EAM (force field) gives Co5Mo3 (P4/mmm, No. 123) (remark: not the ground state; doubtful: it relaxed to a cell whose proportions differ from the given one's by over 8%) a volume of 13.1 Å³/atom.

GGA-PBEsol predicts that CuCdHgGaSe4 (I-4, No. 82) has a volume of 24.7 Å³/atom.

GFN1-xTB (tight binding) gives Al2PAs (P-3m1) a volume of 17.0 Å³/atom.

MACE-MPA-0 (machine-learned potential) gives CoNi2Pd (P4/mmm, No. 123) (+1% biaxial strain in the (001) plane) a volume of 12.3 Å³/atom.

Experiment gives C6H3F3 (C2/c) a volume of 11.65 Å³/atom (233 K, diffraction). r2SCAN+D3(BJ) predicts that C6H3F3 (C2/c, No. 15) has a volume of 10.7 Å³/atom.

DFT-LDA gives W2CoPt2Si4 (P3m1, No. 156) a volume of 15.3 Å³/atom.

HSE predicts that BePb3S4 (I-42m, No. 121) has a volume of 28.8 Å³/atom.

PET-OMat-S (machine-learned potential) predicts that FeRh4Si2 (R-3m) has a volume of 13.9 Å³/atom.

GGA-PBEsol gives CdZnGeSe4 (I-4, No. 82) (-3% biaxial strain in the (001) plane) a volume of 24.1 Å³/atom.

HSE predicts that RbTlAg2Te2 (Pmma) (P2/m order with 50% unlike pairs) has a volume of 33.2 Å³/atom.

SevenNet-l3i5 (machine-learned potential) gives FeCo3Cd4 (P4/mmm) (remark: doubtful: it relaxed to a cell whose proportions differ from the given one's by over 8%) a volume of 15.8 Å³/atom.

PET-OMat-S (machine-learned potential) predicts that RuCuAl3 (I4mm, No. 107) has a volume of 13.8 Å³/atom.

GGA-PBEsol gives Pd9CuSn2 (P4/mmm, No. 123) (+1% uniaxial strain along [110]) a volume of 15.1 Å³/atom.

GGA-PBEsol predicts that CrMoO6 (P4/mmm) (at 5 GPa) has a volume of 12.4 Å³/atom.

SevenNet-0 (machine-learned potential) gives ordered AlP0.5Sb0.5 (Ama2, No. 40) a volume of 24.8 Å³/atom.

MS-B86bl gives Mg2Pt5P2 (P4/mmm, No. 123) a volume of 15.3 Å³/atom.

r²SCAN predicts that SnHg3Se2Te2 (Cmm2, No. 35) has a volume of 32.3 Å³/atom.

r²SCAN gives Ti4Mn3Pd (P4/mmm, No. 123) (-1.6% uniaxial strain along [110]) (remark: doubtful) a volume of 14.0 Å³/atom.

optPBE-vdW predicts that Mg2Nb2Sc (I4/mmm) has a volume of 20.1 Å³/atom.

GGA-PBEsol predicts that Cs4KCuO2S (P4/mmm, No. 123) has a volume of 32.7 Å³/atom.

GGA-PBEsol predicts that Cu7Cd (Fm-3m, No. 225) has a volume of 12.3 Å³/atom.

GGA-PBEsol predicts that Sr2Zr3O8 (C2/m) has a volume of 15.1 Å³/atom.

GGA-PBEsol predicts that ZrCdAl2 (P4/mmm, No. 123) has a volume of 18.0 Å³/atom.

r²SCAN gives La2Pd (Pnma) a volume of 29.3 Å³/atom.

GFN1-xTB (tight binding) predicts that NbW3S2Se6 (P-6m2, No. 187) has a volume of 18.1 Å³/atom.

GAM gives PdIn (Pm-3m, No. 221) (+2.4% biaxial strain in the (110) plane) a volume of 19.1 Å³/atom.

DFT-LDA predicts that CsK2TlCl4 (P2/m, No. 10) (+1% biaxial strain in the (010) plane) has a volume of 31.0 Å³/atom.

PET-OMat-S (machine-learned potential) predicts that Ir2Co2NiAl5 (C2/m, No. 12) has a volume of 12.7 Å³/atom.

GGA-PBEsol gives TaNb2Ni2Al7 (Cm, No. 8) (+1% biaxial strain in the (100) plane) a volume of 15.1 Å³/atom.

r²SCAN gives Al3N2As (Cmc21, No. 36) (+0.75% biaxial strain in the (001) plane) a volume of 13.5 Å³/atom.

GGA-PBEsol gives Hf2Co3NiSi4 (P-4m2, No. 115) a volume of 13.0 Å³/atom.

GGA-PBEsol predicts that In4SnSe8 (R3m, No. 160) has a volume of 26.9 Å³/atom.